At the HSE06 level, a neutral H interstitial in AlFeLa2O6 (R-3) (supercell of 40 atoms) (remark: not the ground state) shows a calculated largest gap near E_F of 1.254 eV, a calculated energy of the lowest unoccupied state relative to the highest occupied state of 0.556 eV, a net spin magnetic moment per cell of 19 μB and a max. atomic spin moment m_s of 4.152 μB.

According to CAM-B3LYP, Cu-site Te (site 2 of 2) in BaCu3O4 (Cmmm) (on 1 of 12 sublattice sites) (remark: doubtful) has a calculated largest gap near E_F of 1.751 eV, a calculated energy of the lowest unoccupied state relative to the highest occupied state of 0.000 eV, a net spin magnetic moment per cell of 3 μB and a max. atomic spin moment m_s of 0.664 μB.

At the HISS level, ordered YSc1.5In0.5N3 (P2/m) shows a calculated largest gap near E_F of 2.167 eV and a calculated energy of the lowest unoccupied state relative to the highest occupied state of 2.167 eV.

At the BLYP level, a neutral Cu interstitial in KB2SbO6 (R-3) (40-atom cell) shows a calculated largest gap near E_F of 2.419 eV and a calculated energy of the lowest unoccupied state relative to the highest occupied state of 0.000 eV.

At the PBEsol level, Ge substituting for Si (site 1 of 3) in Co2MoSi3 (R3m) (1 in 12) shows a calculated largest gap near E_F of 0.219 eV and a calculated energy of the lowest unoccupied state relative to the highest occupied state of 0.219 eV.

According to LDA, lithium niobate-type magnesium metatitanate has a calculated largest gap near E_F of 3.477 eV and a calculated energy of the lowest unoccupied state relative to the highest occupied state of 3.477 eV. As measured, MgTiO3 (geikielite, R-3) has a band gap of 3.7 eV.

According to r2SCAN, Cl5FeTl3 (Fmmm) (remark: doubtful: this method may have relaxed the cell to another structure than the given one) has a calculated largest gap near E_F of 1.508 eV and a calculated energy of the lowest unoccupied state relative to the highest occupied state of 0.762 eV.

At the DD-RSH-CAM level, a neutral Cs interstitial in Cs3GeF7 (P4/mbm) (44-atom cell) (remark: doubtful) shows a calculated largest gap near E_F of 5.511 eV.

At the PBEsol level, neutral antisite Cd on the Zn sublattice (site 1 of 4) in ordered Cd0.2Zn0.8S (Cm) (supercell of 30 atoms) shows a calculated largest gap near E_F of 1.718 eV and a calculated energy of the lowest unoccupied state relative to the highest occupied state of 1.718 eV. In experiments on Cd0.2Zn0.8S (alloy, F-43m), the band gap is 3.25 eV (film, 190 nm, optical absorption).

According to r2SCAN, a neutral vacancy on the Mg sublattice (site 2 of 2) in magnesium orthogermanate (Mg2GeO4) (R-3) (supercell of 42 atoms) has a calculated largest gap near E_F of 3.860 eV and a calculated energy of the lowest unoccupied state relative to the highest occupied state of 3.860 eV. When Mg2GeO4 (spinel, Fd-3m) is measured, the optical gap is 5.1 eV (film, spectroscopic ellipsometry).

According to HSE06, W-site vanadium (next to 5 S and 1 Te) in a sheet of ordered WS1.5Te0.5 (on 1 of 12 sublattice sites) has a calculated largest gap near E_F of 0.926 eV, a calculated energy of the lowest unoccupied state relative to the highest occupied state of 0.437 eV, a net spin magnetic moment per cell of 1 μB and a max. atomic spin moment m_s of 0.951 μB.

According to HSE06, magnesium germanium arsenide (MgGeAs2) (I-42d) has a calculated largest gap near E_F of 1.515 eV and a calculated energy of the lowest unoccupied state relative to the highest occupied state of 1.515 eV.